Q: What does r2SCAN+D3(BJ) give for Bi4SOSe2Cl4 (Cm)?
A: The volume is 27.1 Å³ per atom.

Q: What does PBEsol give for orthorhombic Hg4 Mg1 Se1 Te4 (Imm2, No. 44)?
A: The volume is 33.1 Å³ per atom.

Q: What does MACE-MPA-0 (machine-learned potential) give for tetragonal B1 Ga3 P4 (P$\bar{4}$m2, No. 115)?
A: The volume is 18.3 Å³ per atom.

Task: estimate the BLYP result for hexagonal Ba1 Cu1 Mg1 (P$\bar{6}$m2, No. 187).
Answer: volume 32.0 Å³ per atom

Task: estimate the r2SCAN+rVV10 result for monoclinic Mo1 N3 Ti2 Zr6 (C2/m, No. 12) (under uniaxial strain of -2% in the [010] direction).
Answer: volume 16.6 Å³ per atom

Experimentally, Li2 N1 Na1 (Cmmm) has a volume of 13.53 Å³/atom (diffraction).
Q: What does MACE-MPA-0 (machine-learned potential) give for tetragonal Li2 N1 Na1 (I$\bar{4}$m2, No. 119)?
A: The volume is 14.4 Å³ per atom.

Experimentally, CsO2 (I4/mmm) has a volume of 24.55 Å³/atom (diffraction).
Q: What does r2SCAN give for tetragonal cesium superoxide?
A: The volume is 23.0 Å³ per atom.

Experiment gives unstrained HfN (Fm-3m) a volume of 11.53 Å³/atom (diffraction).
Q: What does LDA give for rock-salt HfN (Fm-3m) (-0.8% uniaxial strain along [111])?
A: The volume is 11.0 Å³ per atom.

Q: What does MS-B86bl give for rhombohedral As1 Hf1 P1 Zr1 (R3m, No. 160)?
A: The volume is 19.0 Å³ per atom.

Task: estimate the HSE06 result for rhombohedral Ba1 Ga2 Li2 Mg2 (R$\bar{3}$m, No. 166).
Answer: volume 24.5 Å³ per atom

Task: estimate the MACE-MPA-0 (machine-learned potential) result for trigonal Hf1 Ir2 Sc2 (P$\bar{3}$m1, No. 164).
Answer: volume 20.0 Å³ per atom

Task: estimate the AM05 result for TaNbPdNi (P4mm).
Answer: volume 15.1 Å³ per atom

Task: estimate the LDA result for monoclinic Al2 In2 S2 Se1 Te1 (Pm, No. 6).
Answer: volume 23.0 Å³ per atom

Task: estimate the BEEF-vdW result for monoclinic Li1 S8 (C2/m, No. 12).
Answer: volume 22.6 Å³ per atom

Task: estimate the BEEF-vdW result for Ta2As (P-62m).
Answer: volume 17.0 Å³ per atom

Experimentally, KNO2 (Cm) has a volume of 18.41 Å³/atom (diffraction).
Q: What does MACE-MPA-0 (machine-learned potential) give for KNO2 (Imm2)?
A: The volume is 19.6 Å³ per atom.